First-principles data

- ZnRuGa (space group Pmmm): DFT-LDA computed E_g 0.00 eV
- trigonal InGaAlAs₃ (space group #156), -1.5% uniaxial strain along [0001]: DFT-LDA computed direct band gap 0.212 eV
- BTe (space group P-3m1): rVV10 computed direct band gap 2.292 eV
- trigonal SnPtS₄ (space group #164), +1.5% uniaxial strain along [1-100]: rev-vdW-DF2 energy difference ΔE with respect to the unstrained lattice 1.850 meV atom⁻¹, applied uniaxial stress (σ > 0 for tension) 1.952 GPa
- Ca3WO6 (space group P21/c), +2.4% biaxial strain in the (100) plane: DFT (PBEsol) atomic volume 13.1 Å³ per atom; vs expt.: unstrained Ca3WO6 (P21/c): volume 12.91 Å³/atom (diffraction)
- monoclinic CrAsS₄ (space group #12): HSE06 hybrid DFT (remark: doubtful: it includes the strain energy of another functional's geometry) enthalpy of formation -0.37 eV/atom
- RbKS (space group F-43m): DFT (PBEsol) m_e* 0.34 m_0
- cubic NbWCr₂ (space group #225), on the lattice of VWCr2: DFT-LDA lowest optical-branch frequency at the BZ center (negative for an imaginary mode) 241.7 cm-1
- trigonal PtSSe (space group #156): rVV10 lowest optical-branch frequency at the BZ center (negative for an imaginary mode) 24.85 cm-1
- tetragonal IrRhPt₁₀ (space group #139), +3% biaxial strain in the (001) plane, other dimensions held: r2SCAN meta-GGA mean nearest-neighbour distance 2.800 Å, shortest Rh–neighbor distance in the first coordination shell 2.757 Å, longest Rh–X distance (X = first-shell neighbor) 2.853 Å
- Pd2CuSn4 (space group R-3m): MACE-MPA-0 (machine-learned potential) atomic volume 21.6 Å³ per atom
- ScZrIn (space group I4mm): HSE12 average DOS within approximately ±0.2 eV of the Fermi level 0.437 states/eV per atom, average Fermi velocity 5.139 10⁵ m/s